PdSi2 [Fm-3m]; HSE06; density of states N(E) averaged over approximately E_F ± 0.4 eV 0.222 states/eV per atom
tetragonal Ca3LaSrBa [I4/mmm, No. 139]; HSE06; density of states N(E) averaged over approximately E_F ± 0.4 eV 1.240 states/eV per atom; Hill shear modulus 9.04 GPa; VRH Young's modulus 22.66 GPa; highest phonon frequency at q = 0 for the cell used in the calculation 149.0 cm-1; mixing energy relative to BaSr2Ca3 and BaLa2Ca3 in the P4/mmm structure 26.70 meV/atom; Poisson's ratio (Hill) 0.253
tetragonal CrSb2 [I4/mcm, No. 140]; r²SCAN; density of states N(E) averaged over approximately E_F ± 0.4 eV 0.583 states/eV per atom; DOS spin polarization near E_F 21.47 %; maximum local spin moment 3.561 Bohr magnetons; vs measured: CrSb2 (marcasite, Pnnm): ordered moment = 1.94 μB (for Cr, neutron diffraction)
monoclinic AgCu3Ba2 [Cm, No. 8]; r²SCAN; density of states N(E) averaged over approximately E_F ± 0.4 eV 0.431 states/eV per atom; highest phonon frequency at q = 0 for the cell used in the calculation 161.6 cm-1; mixing energy relative to BaAg2 and BaCu2 in the P6/mmm structure 10.26 meV/atom
orthorhombic Ga2Au3Cu3 [Fmmm, No. 69]; MS2; density of states N(E) averaged over approximately E_F ± 0.4 eV 0.311 states/eV per atom
CoNi3Mn4 [Im-3m]; PBEsol; density of states N(E) averaged over approximately E_F ± 0.4 eV 0.753 states/eV per atom; DOS spin polarization near E_F -0.49 %; Hill shear modulus 85.95 GPa; VRH Young's modulus 222.5 GPa; highest phonon frequency at q = 0 for the cell used in the calculation 293.3 cm-1; maximum local spin moment 3.353 Bohr magnetons
monoclinic TaMg2O3 [C2/m, No. 12]; HSE06; density of states N(E) averaged over approximately E_F ± 0.4 eV 0.233 states/eV per atom
monoclinic ZrHf3Y4Sb4 [C2/m, No. 12]; optB86b-vdW; density of states N(E) averaged over approximately E_F ± 0.4 eV 0.954 states/eV per atom
tetragonal V2ZrN3 [P4/mmm, No. 123]; PBEsol; density of states N(E) averaged over approximately E_F ± 0.4 eV 0.790 states/eV per atom; DOS spin polarization near E_F 1.28 %; Hill shear modulus 150.4 GPa; VRH Young's modulus 381.0 GPa; elastic modulus C11 471.0 GPa; elastic modulus C12 227.1 GPa
NaCl-type GaTe; AM05; density of states N(E) averaged over approximately E_F ± 0.4 eV 0.367 states/eV per atom
hexagonal Al3IrTa2 [P6_3/mmc, No. 194]; HSE06; density of states N(E) averaged over approximately E_F ± 0.4 eV 0.402 states/eV per atom; Hill shear modulus 119.1 GPa; VRH Young's modulus 298.9 GPa; elastic modulus C11 340.2 GPa; elastic modulus C12 119.4 GPa; elastic modulus C13 131.8 GPa
orthorhombic NiZnYGe2 [F222, No. 22]; WC; density of states N(E) averaged over approximately E_F ± 0.4 eV 0.250 states/eV per atom
monoclinic Pt10RhIr [C2/m, No. 12], +4.5% biaxial strain in the (001) plane; v2-sregTM; density of states N(E) averaged over approximately E_F ± 0.4 eV 1.519 states/eV per atom
orthorhombic Co3Ta [Fmmm, No. 69]; r²SCAN; density of states N(E) averaged over approximately E_F ± 0.4 eV 0.866 states/eV per atom; DOS spin polarization near E_F -65.18 %; maximum local spin moment 1.265 Bohr magnetons
HfZrCo2Cd [C2]; r²SCAN; density of states N(E) averaged over approximately E_F ± 0.4 eV 0.847 states/eV per atom; highest phonon frequency at q = 0 for the cell used in the calculation 253.4 cm-1
trigonal AlIn5N3P3 [P3m1, No. 156], +5.4% shear strain between [0001] and [1-100]; MS-B86bl; density of states N(E) averaged over approximately E_F ± 0.4 eV 0.060 states/eV per atom; total energy per atom referenced to zero strain 5.568 meV/atom; shear stress τ 1.622 GPa